Q: What does PET-MAD-S 1.6 (machine-learned potential) give for the potassium sodium lanthanum iodide KNa2LaI6 [R3, rhombohedral] (biaxial ε∥ = +0.5%, (0001) plane)?
A: The volume is 43 Å³/atom.

Q: What does r²SCAN give for Si6CSn2Ge3 [C2] (+0.8% biaxial strain in the (001) plane)?
A: The volume is 21 Å³/atom.

Task: estimate the MS-B86bl result for the Pt-Cu compound PtCu4 [I4/m, tetragonal].
Answer: volume 12 Å³/atom

Task: estimate the vdW-DF3-opt2 result for Li3SbSe3S [Cm, monoclinic].
Answer: volume 24 Å³/atom

Task: estimate the r2SCAN+SOC result for the hafnium zirconium molybdenum nitride HfZr2MoN4 [P-6m2, hexagonal].
Answer: volume 11 Å³/atom

Task: estimate the MACE-MPA-0 (machine-learned potential) result for the Sr-Pt-Au compound Sr4PtAu [P-1, triclinic].
Answer: volume 42 Å³/atom

Q: What does GGA-PBEsol give for AlB2-type titanium diboride [P6/mmm, hexagonal] (-1.5% uniaxial deformation along [11-20])?
A: The volume is 8 Å³/atom.
Measurements on unstrained TiB2 (P6/mmm) find a volume of 8.55 Å³/atom (diffraction).

Q: What does r2SCAN+rVV10 give for the Hf-Zr-Mo-Ir compound HfZrMoIr [F-43m, cubic]?
A: The volume is 18 Å³/atom.

Task: estimate the r²SCAN result for the gallium aluminum nitride Ga2AlN3 [I-4m2, tetragonal] (+1.6% uniaxial deformation along [110]).
Answer: volume 11 Å³/atom

Q: What does BEEF-vdW give for the Ag-Cu-Ga compound AgCuGa2 [Pmm2, orthorhombic]?
A: The volume is 17 Å³/atom.

Task: estimate the r2SCAN+D3(BJ) result for Sn2PtS3Se3 [P3m1, trigonal] (+1.2% uniaxial deformation along [0001]).
Answer: volume 23 Å³/atom

Task: estimate the TPSS result for Ga6P5Sb [P3m1, trigonal].
Answer: volume 22 Å³/atom

Q: What does r²SCAN give for Fe3Sn2Pb [P-6m2]?
A: The volume is 19 Å³/atom.

Task: estimate the OFR2 result for WPt5 [P-62m] (at 4.5 GPa).
Answer: volume 15 Å³/atom

Task: estimate the r2SCAN+SOC result for the Ti-Ta-W compound TiTa2W3 [P2/m, monoclinic].
Answer: volume 17 Å³/atom

Q: What does SevenNet-0 (machine-learned potential) give for the Ti-Pt-Ni compound TiPtNi2 [Cmcm, orthorhombic]?
A: The volume is 13 Å³/atom.